## fcc iridium
DFT-PBE results
volume per atom: 15 Å^3/atom
experiment: volume 14.15 Å³/atom (diffraction)

## PbCl2 [Fm-3m]
RPBE results
volume per atom: 31 Å^3/atom
experiment: PbCl2 (Pnma): volume 25.91 Å³/atom (diffraction)